Simulation summary

We ran DFT (LDA) on neutral V_Si (site 1 of 5) in trigonal CSi₅ (P3m1) (24 atoms/cell) (remark: doubtful) and found that its DOS within ~0.4 eV of E_F is 0.244 states/eV per atom.
We ran MACE-MPA-0 (machine-learned potential) on O_N in rhombohedral InAlNSb (R3m) (1 out of 7) and found that its energy of substitution is -2.92 eV.
We ran DFT (LDA) on orthorhombic WSiGe (Cmmm) and found that its lattice parameter a is 4.579 angstrom, its b is 7.950 angstrom, its c-axis length is 4.574 angstrom, its mass per unit volume is 11.35 g/cm3, its mean distance to the closest neighbouring atom is 2.611 angstrom and its shortest interatomic distance is 2.569 angstrom.
When a free-standing 2D crystal of 2H-WTe₂ (2-layer-thick film) is calculated with r2SCAN+rVV10, the electron band mass is 0.30 m0.
When monoclinic GaAlSe₃ (Cm) is calculated with DFT-PBEsol, the electron band mass is 0.18 m0.
When neutral S_Zn (site 5 of 5) in monoclinic ZnS (Cm) (30 atoms/cell) is calculated with HSE06@PBE, the computed width of the largest electronic gap close to E_F is 2.046 eV and the computed HOMO-LUMO energy gap ΔE_HL is 2.046 eV. As measured, undoped ZnS (phase not stated) has a band gap of 3.67 eV.
When trigonal ZrTa₂C₃(101̄0) (P3̄m1) (11.1-Å-thick slab) is calculated with DFT-PBE, the surface energy σ is 3.54 J/m2.
When a free-standing 2D crystal of SnPtS₄ is calculated with DFT-PBEsol, the computed energy gap is 1.18 eV.
We ran rev-vdW-DF2 on a free-standing 2D crystal of trigonal Pt₃Se₄Te₂ (P3m1) (number of layers: 1) (remark: doubtful) and found that its work function φ is 5.01 eV.
When the (100) surface of TiW4 (C2/m) (12.9 Å film) is calculated with DFT-PBE, the DOS within ~0.2 eV of E_F is 0.708 states/eV per atom.
When S_Cl in cubic Rb₂SbCl₆ (Fm3̄m) (1 out of 24) is calculated with PET-MAD-S 1.6 (machine-learned potential), the energy of substitution is 1.56 eV.
We ran DFT-PBE on tetragonal BaClBr(100) (P4/nmm) (12.3-Å-thick slab) and found that its surface energy σ is 0.17 J/m2.
We ran DFT-PBEsol on the (110) surface of Be3ZnO4 (Amm2) (3.9 Å film) and found that its mean distance to the closest neighbouring atom is 1.575 angstrom, its geometric slab thickness excluding atomic radii is 3.791 angstrom and its shortest interatomic distance is 1.462 angstrom.
We ran RPBE on a (101) thin film of PdPt (around 11 Å thick, {111} surface in the parent cubic setting, substitutional Au on the outermost Pd sites) and found that its computed energy gap is 0.00 eV.
We ran DFT (LDA) on a free-standing 2D crystal of orthorhombic MgSn₃O₄ (Pmm2) (number of layers: 1) (remark: doubtful: it includes the strain energy of another functional's geometry) and found that its formation energy from the elements is -1.69 eV per atom.
When orthorhombic SiGe (Amm2) (biaxially strained by -1.2% in the (100) plane ({110} in cubic notation)) is calculated with HSE06@PBE, the computed width of the largest electronic gap close to E_F is 0.903 eV and the computed HOMO-LUMO energy gap ΔE_HL is 0.903 eV. Measurements on Si0.5Ge0.5 (alloy, amorphous) find an optical gap of 1.43 eV (film, hydrogenated a-Si,Ge:H, about 50 at.% Ge, magnetron sputtered, Tauc plot).
When a (010) film of IrPt (about 8 Å thick, with Ag for the outermost Ir) is calculated with DFT-PBE, the computed energy gap is 0.00 eV.
We ran DFT (LDA) on a free-standing 2D crystal of rhombohedral Bi₂SeTe₂ (R3m) (3-layer-thick film) (remark: doubtful) and found that its electron affinity χ is 5.70 eV.
We ran MACE-MPA-0 (machine-learned potential) on the (010) surface of PtNiGeSi (Pmc21) (5.9 Å film) and found that its surface energy σ is 1.45 J/m2.
We ran optB88-vdW on a (001) thin film of CoRu (roughly 12 angstroms thick) and found that its work function φ is 4.94 eV.
We ran MACE-MPA-0 (machine-learned potential) on tetragonal TaNbP₂O₁₀ (P4mm) and found that its V/N is 12.5 A^3/atom.
When Cd_Sc in trigonal InScN₂ (P3m1) (-1% biaxial strain in the (0001) plane, 1/9 doping) is calculated with DFT-PBEsol, the total magnetic moment per cell is 0.999 μ_B and the largest local magnetic moment (spin contribution) is 0.223 μ_B.
When a free-standing 2D crystal of α-GeSe (2-layer-thick film) is calculated with rSCAN, the electron affinity χ is 3.53 eV. Measurements on GeSe (Pnma) find an electron affinity of 4.27 eV (ionisation energy less the band gap).
We ran MACE-MPA-0 (machine-learned potential) on a neutral Zr vacancy in HfZrO4 (P-4m2) (24-atom cell, from the pure elements) and found that its defect formation energy is 15.64 eV.
When CuPt-ordered Ga₂PAs is calculated with r2SCAN+rVV10, the highest zone-center phonon frequency of the computed cell is 380.8 cm-1.
We ran r2SCAN+D3(BJ) on Sb_S (next to 3 W) in rhombohedral WMoS₂Se₂ (R3m) (1 out of 8) and found that its lattice parameter a is 3.263 angstrom, its c-axis length is 37.84 angstrom, its doped-site bond distance d_avg, averaged over the 3 nearest neighbours is 2.715 angstrom and its relative change in volume per atom is 1.128 %.
When orthorhombic YSc₂AlN₄ (Pmm2) is calculated with DFT (LDA) (remark: doubtful: it includes the strain energy of another functional's geometry), the formation energy referenced to the Pmmm phases of YSc₃N₄ and YAl₃N₄ is 65.08 meV atom⁻¹.
When tetragonal TeMoO₆ (P4/mmm) is calculated with PET-MAD-S 1.6 (machine-learned potential), the Θ_D (elastic) is 711.6 K.
We ran DFT-PBEsol on YScNb2O8 (P2) and found that its formation energy from the elements is -3.20 eV per atom.
We ran DFT (r2SCAN) on neutral In_Mg in hexagonal MgZrInC (P6̄m2) (32 atoms/cell) and found that its average outward relaxation of the first-neighbor shell around the defect is 0.025 angstrom and its largest host-atom relaxation distance is 0.065 angstrom.
We ran rSCAN on neutral V_Co in trigonal CoAl₂ (P3̄m1) (aluminum-rich, 27 atoms/cell) (remark: doubtful: it includes the strain energy of another functional's geometry) and found that its defect formation energy is 1.05 eV.
We ran hybrid DFT (HSE06) on cubic CdSe (F4̄3m) and found that its computed width of the largest electronic gap close to E_F is 1.568 eV and its computed HOMO-LUMO energy gap ΔE_HL is 1.568 eV. In the lab, it shows a band gap of 1.7 eV (sphalerite, 300 K, direct).